Computed values

At the HSE level, Ti2GeN (P6_3/mmc) shows an electronic density of states near the Fermi level (within about 0.2 eV) of 0.370 states/eV per atom. According to rev-vdW-DF2, Ti2Pt3 (C2/m) (remark: doubtful: it includes the strain energy of another functional's geometry) has a formation energy from the elements of -0.92 eV/atom. According to r²SCAN, Au2CuSn (R3m) (-1.5% biaxial strain parallel to (10-10), zero out-of-plane strain) has a lowest q = 0 optical phonon frequency ν_opt (minus sign if imaginary) of 81.43 1/cm. According to PET-OMat-S (machine-learned potential), VRh (P2/m) (-1% biaxial strain in the (001) plane) (remark: without LO-TO splitting) has a highest phonon wavenumber at q = 0 (without LO–TO splitting) of 290 1/cm. At the r²SCAN level, indium(III) antimonide (InSb) (Cmcm) ((010) biaxial strain, ε = +1.2%) (remark: doubtful: the k-mesh, or the interpolation on it, may be too coarse; without LO-TO splitting) shows a highest phonon wavenumber at q = 0 (without LO–TO splitting) of 158 1/cm. In the lab, unstrained InSb (F-43m) shows a highest zone-centre phonon of 179.5 cm⁻¹ (300 K, THz-TDS and far-FTIR reflectivity). At the GGA-PBEsol level, BaIn2P2 (P6_3/mmc) shows a lowest q = 0 optical phonon frequency ν_opt (minus sign if imaginary) of 32.15 1/cm, a direction-averaged lattice contribution to the thermal conductivity at 300 K of 6.640 W/(m·K), a phonon thermal conductivity perpendicular to the c-axis at 300 K of 7.770 W/(m·K), a lattice thermal conductivity κL along c at 300 K of 4.380 W/(m·K) and a κl,avg (300 K, no isotope scattering) of 6.681 W/(m·K). According to AFQMC, Ba2Se3 (P-1) has an atomization energy per atom of 4.140 eV/atom. At the HSE level, Ti6HfNb2In3 (Cmmm) shows an electronic density of states near the Fermi level (within about 0.4 eV) of 0.746 states/eV per atom, a highest zone-center phonon frequency of the computed cell of 253.9 1/cm and a mixing enthalpy with respect to P4/mmm Ti2NbIn and P4/mmm Ti2HfIn of 13.27 meV atom⁻¹.